Calculations on ordered Al0.25Ga0.75Sb (P3m1) (at 2 gigapascals) with GGA-PBE yield an atomic volume of 28.9 Å³ per atom.

Calculations on Na5PH2 (P4/mmm) with PBE+D3 yield an E_f of -0.14 eV/atom.

Calculations on AsTaCl8 (P2) (on the lattice of SbTaCl8) with GGA-PBE yield a theoretical direct gap Eg,dir of 2.479 eV.

Calculations on an isolated sheet of CrCl3 (ε_biax = +1.5% in plane) with MS2 yield a net magnetic moment μ of 0.75 μB/atom.

With r²SCAN, we obtain for AlPO4 (I-4) an electron effective mass of 0.56 m₀.

With GGA-PBEsol, we obtain for ordered GaP0.5As0.5 (Cm) an atomic volume of 21.3 Å³ per atom.

With GGA-PBEsol, we obtain for NaAlTe2 (I4/mcm) (remark: doubtful) a hole effective mass mh* harmonically averaged over directions of 0.480 m₀.

Calculations on K2LaAlTe4 (C2/m) with GGA-PBEsol (remark: doubtful) yield an electron effective mass of 0.44 m₀.

With SevenNet-0 (machine-learned potential), we obtain for orthorhombic InS (remark: doubtful: it relaxed to a cell whose proportions differ from the given one's by over 8%; without LO-TO splitting) a highest-frequency Γ mode without LO–TO splitting of 279 1/cm. Experimentally, InS (Pnnm) has a highest zone-centre phonon of 317.6 cm⁻¹ (single crystal, 300 K, Raman scattering).

With GGA-PBE, we obtain for ordered Hg0.25Zn0.75S (P3m1) ((0001) biaxial strain, ε = -1.5%) a hole effective mass mh* harmonically averaged over directions of 0.414 m₀, a strain energy per atom of 3.963 meV/atom and an average in-plane normal stress (+ tensile, − compressive) of -1.835 GPa.

With r²SCAN, we obtain for PtNi3Si4 (R3) (remark: doubtful: it includes the strain energy of another functional's geometry) an E_f of -0.30 eV/atom.

With revPBE, we obtain for CuAu-I ordered InGaAs2 (P-4m2) (-1.5% biaxial strain in the (001) plane) a softest optical mode frequency at q = 0 (negative if unstable) of 59.26 1/cm.